First-principles data

Crystal; Symmetry; System; Functional; Remark; Formation energy [eV per atom]; experiment
ordered InSe0.5S0.5; Pm, no. 6; -; PET-MAD-S 1.6+D3(BJ) (machine-learned potential); -; -0.71; -
Ga3AlAs4; R3m; -; PBEsol; -; -0.35; -
ordered Li2CdSi0.5Ge0.5O4; Pm, no. 6; -; LDA; -; -2.26; -
AlNi; P213, no. 198; -; PBE; -; -0.64; AlNi (Pm-3m): formation enthalpy -0.64 eV/atom (thermochemical measurement)
ClNZn2; Pna21, no. 33; -; MACE-MPA-0+D3(BJ) (machine-learned potential); -; -0.56; -
FH2La4N3; P2/m, no. 10; -; PBE; doubtful: it includes the strain energy of another functional's geometry; -1.69; -
S2Se2VW; P3m1, no. 156; -; PBE+D3(BJ); -; -0.80; -
B2 KCl; Pm-3m; -; PBEsol; doubtful: it includes the strain energy of another functional's geometry; -1.94; KCl (cubic, Fm-3m): formation enthalpy -436.7 kJ/mol
HfGeSi4N8; Pm; -; TPSS; doubtful: it includes the strain energy of another functional's geometry; -0.94; -
GeBiSbTe4; R3m; -; optB86b-vdW; doubtful: it includes the strain energy of another functional's geometry; -0.14; -
ordered Cd0.4Zn0.6S0.6Te0.4; R3m, no. 160; -; PBEsol; -; -0.51; -
BiSbI5Br; -; sheet; MACE-MPA-0 (machine-learned potential); -; -0.66; -
CaHNaO4Si; P21, no. 4; -; PBE; -; -2.52; -
As4S3Se3; Cm; -; PBE+D3(BJ); -; -0.16; -
AlAsIn2Sb2; Imm2, no. 44; -; LDA; -; -0.15; -
ordered Ba0.5Sr0.5TiO3; P4/mmm, no. 123; -; MACE-MPA-0 (machine-learned potential); -; -3.25; -
InScTe3; Cm; -; r2SCAN; doubtful: it includes the strain energy of another functional's geometry; -0.86; -
ordered Cd0.8Hg0.2Te; Imm2, no. 44; -; PBEsol; -; -0.33; -
tetragonal Si2W; I4/mmm, no. 139; -; SevenNet-l3i5 (machine-learned potential); -; -0.36; formation enthalpy -91.8 kJ/mol, or -0.317 eV/atom
HfO4W; Pmn21, no. 31; -; r2SCAN; -; -2.74; -
t-Na3PS4; -; -; MACE-MPA-0 (machine-learned potential); -; -0.89; -
AuCoGeSi; Pmn21, no. 31; -; PBE; doubtful: it includes the strain energy of another functional's geometry; -0.04; -
Cl12Cs3Sn2Tl; P-4m2, no. 115; -; PET-OMat-S (machine-learned potential); -; -1.59; -
PtNiSi2; Pmn21; -; SevenNet-l3i5 (machine-learned potential); -; -0.60; -